In the lab, HgTe (zinc blende, F-43m) shows a highest zone-centre phonon of 116 cm⁻¹ (film, 1.5 K, resonant Raman scattering). Calculations on cinnabar HgTe with PBEsol (remark: without LO-TO splitting) yield an ω_max(Γ) of 165 1/cm. Calculations on Mg3PAs [Pmm2] (-1.5% biaxial strain in the (010) plane) with PBEsol yield a lattice parameter a of 4.168 angstrom, a unit-cell parameter b of 4.370 angstrom, a c-axis lattice parameter of 6.106 angstrom, a D_calc of 2.670 g/cc, a mean NN distance of 2.589 angstrom and a shortest bond length from As to its first coordination sphere of 2.639 angstrom. Experimentally, Ag2O (Pn-3m) has a density of 7.22 g/cm³ (cubic, 298 K) and a = 4.69 Å (cuprite). With LDA, we obtain for cuprite-type Ag2O [Pn-3m] a D_calc of 7.707 g/cc, a mean NN distance of 2.009 angstrom, a lattice parameter a of 4.639 angstrom and a ⟨d_NN⟩ (Ag site, 2-fold coordination) of 2.009 angstrom. With revPBE, we obtain for ilmenite NaSbO3 [No. 148] (biaxially strained by -1.2% in the (0001) plane) a ΔE vs. the undeformed cell of 3.144 meV/atom and an average in-plane stress (tensile positive) of -2.948 GPa. With rev-vdW-DF2, we obtain for BN [No. 42] (biaxially strained by +1.5% in the (010) plane) a maximum distance from N to its first-shell neighbors of 1.471 angstrom and an ε_⊥ (normal to the (010) plane) of 0.109 %. Calculations on Pb4SnSeTe4 [No. 160] with revTPSS (remark: doubtful: it includes the strain energy of another functional's geometry) yield an enthalpy of formation of -0.4 eV atom⁻¹. With PBE, we obtain for FeVP [No. 62] a lattice parameter a of 5.884 angstrom, a unit-cell parameter b of 3.491 angstrom and a c-axis lattice parameter of 6.683 angstrom. With PBE, we obtain for Ta2NbVO10 [Pm] (-0.75% uniaxial strain along [001]) a ΔE vs. the undeformed cell of 0.514 meV/atom and a uniaxial stress (tension positive) of -1.497 GPa. With CHGNet 0.3.0 (machine-learned potential), we obtain for ZrO2 [P42/nmc] (+1.2% biaxial strain in the (001) plane) a lowest optical-branch frequency at the BZ center (negative for an imaginary mode) of -124.3 1/cm. In experiments on unstrained TiO2 (P42/mnm), the volume is 10.41 Å³/atom (diffraction). With PBEsol, we obtain for rutile (TiO2) (biaxially strained by +1.5% in the (100) plane) a mean atomic volume of 10 Å³/atom. Calculations on defect chalcopyrite In2ZnSe4 (under biaxial strain of +2% in the (001) plane, other dimensions fixed) with PBEsol (remark: doubtful: the pseudopotential, basis or grid may have caused an error) yield a ΔE vs. the undeformed cell of 6.459 meV/atom. Experimentally, unstrained SiO2 (quartz, P3121) has a band gap of 9.0 eV (approximate). Calculations on SiO2 [P3121] (+3.6% biaxial strain in the (0001) plane, other dimensions held) with PBEsol yield a theoretical band-gap energy of 5.5 eV. Calculations on SnPb3 [P3m1] (at 1.5 GPa) with LDA yield a lattice parameter a of 4.663 angstrom, a c-axis lattice parameter of 7.714 angstrom, a D_calc of 8.462 g/cc, a mean NN distance of 2.855 angstrom, a shortest bond length from Pb to its first coordination sphere of 2.844 angstrom and a maximum distance from Pb to its first-shell neighbors of 2.909 angstrom. Calculations on GaPd2Gd [No. 62] with PBE+U yield a mean atomic volume of 19 Å³/atom. Calculations on NbAlO4 [No. 115] with PBE (remark: doubtful) yield an electron effective mass m* of 0.71 m0. Calculations on a 2D slab of W2HfS3Se3 (strained +1.5% along both in-plane axes) with PBEsol (remark: without LO-TO splitting) yield an ω_max(Γ) of 398 1/cm.